TaP (I41md): calculated and measured properties

Lattice constant c. Calculations give 11.41 Å with r2SCAN, 11.41 Å with PBE, 11.29 Å with PBEsol and 11.24 Å with LDA. Experiment gives 11.34 Å (body-centred tetragonal, non-centrosymmetric, single crystal, 300 K, x-ray diffraction), 11.341 Å (NbAs type), 11.33 Å and 11.339 Å (295 K, powder X-ray diffraction).

Highest zone-center phonon (calculated without LO-TO splitting). Calculations give 394.1 cm⁻¹ with PET-OMAD-S (machine-learned potential), 426.5 cm⁻¹ with HISS, 407.4 cm⁻¹ with rev-vdW-DF2, 411 cm⁻¹ with r2SCAN, 403.8 cm⁻¹ with PET-MAD-S 1.6+D3(BJ) (machine-learned potential), 416.5 cm⁻¹ with HSE06, 401.5 cm⁻¹ with PBE, 409.4 cm⁻¹ with PBEsol, 414.6 cm⁻¹ with LDA, 410.3 cm⁻¹ with SG4, 391.6 cm⁻¹ with PET-MAD-S 1.6 (machine-learned potential), 380.7 cm⁻¹ with vdW-DF2, 335.2 cm⁻¹ with MACE-MPA-0 (machine-learned potential) and 389.8 cm⁻¹ with BLYP. Experiment gives 410.9 cm⁻¹ (non-centrosymmetric body-centred tetragonal (NbAs type), single crystal, 300 K, polarized micro-Raman).

Bulk modulus. Calculations give 213 GPa with r²SCAN+SOC, 207.3 GPa with PET-OMat-S (machine-learned potential), 205.1 GPa with PBE, 226.9 GPa with LDA, 221.6 GPa with r²SCAN+D3(BJ), 169.5 GPa with PET-MAD-S 1.6 (machine-learned potential), 180.7 GPa with PET-MAD-S 1.6+D3(BJ) (machine-learned potential), 202 GPa with PET-OMAD-S (machine-learned potential), 214.9 GPa with r2SCAN, 200.8 GPa with optB88-vdW and 220 GPa with PBEsol. Measurements give 225 GPa (synchrotron XRD in a diamond anvil cell).